Simulation summary

When unstrained Al2BaO4 (P6322) is measured, the volume is 14.88 Å³/atom (diffraction). Within MS2, high-temperature hexagonal Al2BaO4 (+2.4% uniaxial strain along [0001]) is found to have a V/N of 15 Å³/atom.

Within PET-OMat-S (machine-learned potential), Cr2Ti3C2N3 in I4mm (at 12 GPa) is found to have a V/N of 9 Å³/atom.

Al2NiCuRh2 in Cmmm was studied in DFT-r2SCAN, where its V/N equals 15 Å³/atom.

Within rigid-ion Morse (force field), Sc2Ba2O5 in Pbam (at 2 GPa) is found to have a V/N of 15 Å³/atom.

Within DFT-r2SCAN, Cd3Zn5Te8 in R3m is found to have a V/N of 31 Å³/atom.

Within DFT-PBEsol, Au7PdNi in P-31m is found to have a V/N of 16 Å³/atom.

In the lab, unstrained TiCaF6 (R-3m) shows a volume of 16.99 Å³/atom (diffraction). TiCaF6 in Fm-3m (+2% biaxial strain in the (001) plane) was studied in DFT-PBEsol, where its V/N equals 18 Å³/atom.

Ni3Zr5 in P4/mmm was studied in DFT-PBEsol, where its V/N equals 17 Å³/atom.

In experiments on ZnSe (P63mc), the volume is 22.39 Å³/atom (diffraction). Within PET-MAD-S 1.6 (machine-learned potential), wurtzite ZnSe in P63mc is found to have a V/N of 23 Å³/atom.

Within DFT-r2SCAN, AgAu3In4O8 in R-3m is found to have a V/N of 15 Å³/atom.

Mn3HgSe3Te in P3m1 (no spin) was studied in DFT-r2SCAN, where its V/N equals 23 Å³/atom.

Within DFT-PBEsol, Pt2LaCaSi4 in Amm2 is found to have a V/N of 19 Å³/atom.

Within SevenNet-l3i5 (machine-learned potential), BaPbCoGe2 in I4mm is found to have a V/N of 23 Å³/atom.

Li3Dy3Si2Ge in P-62m was studied in MACE-MPA-0 (machine-learned potential), where its V/N equals 20 Å³/atom.

In5Fe in I4/mcm was studied in DFT-HSE06, where its V/N equals 24 Å³/atom.

Within DFT-r2SCAN, Pb6Se5 in C2/m is found to have a V/N of 31 Å³/atom.

Cr2K2B2O7 in P1 was studied in PBE+U, where its V/N equals 15 Å³/atom.

As4Se2S3 in C2/c was studied in DFT (LDA), where its V/N equals 23 Å³/atom.

Within MACE-MPA-0 (machine-learned potential), Ta4Ru2NiPdSn4 in I-4 is found to have a V/N of 19 Å³/atom.

When CO2 (Pa-3) at ambient pressure is measured, the volume is 14.82 Å³/atom (150 K, diffraction). CO2 in Pa-3 (at 1.5 GPa) was studied in HSE06+D3, where its V/N equals 13 Å³/atom.

PtRu9 in P-6m2 was studied in GFN1-xTB (tight binding), where its V/N equals 15 Å³/atom.

RuAu7 in I4/mmm was studied in DFT-HSE06, where its V/N equals 17 Å³/atom.

Experiment gives unstrained AuAl2 (Fm-3m) a volume of 18.00 Å³/atom (diffraction). Within EAM (force field), purple plague (AuAl2) in Fm-3m (-1% biaxial strain in the (111) plane) is found to have a V/N of 20 Å³/atom.

AgPt2Mg4 in R-3m (-1.6% biaxial strain in the (0001) plane) was studied in PET-OMat-S (machine-learned potential), where its V/N equals 18 Å³/atom.

AlFeCu2O4 in P-3m1 (+1% biaxial strain in the (10-10) plane) was studied in DFT-PBEsol, where its V/N equals 10 Å³/atom.

Nb4Ta3Mo2 in P-3m1 (at 6 GPa) was studied in PET-OMat-S (machine-learned potential), where its V/N equals 17 Å³/atom.

Within optB88-vdW, Pd3Au in Cmmm (at 4.5 GPa) is found to have a V/N of 16 Å³/atom.

Within DFT-r2SCAN, La2Zn2SiGe in P-6m2 is found to have a V/N of 23 Å³/atom.

Within PET-OMAD-S (machine-learned potential), ZrAl2BaO6 in P4/mmm is found to have a V/N of 10 Å³/atom.

When MgAu3 (Cmcm) is measured, the volume is 16.92 Å³/atom (diffraction). MgAu3 in I4/mmm was studied in PET-MAD-S 1.6 (machine-learned potential), where its V/N equals 18 Å³/atom.

AlPt7 in Fm-3m (+3% uniaxial strain along [111]) was studied in MACE-MPA-0 (machine-learned potential), where its V/N equals 16 Å³/atom.

Within rev-vdW-DF2, TeAsI in C2/m is found to have a V/N of 32 Å³/atom.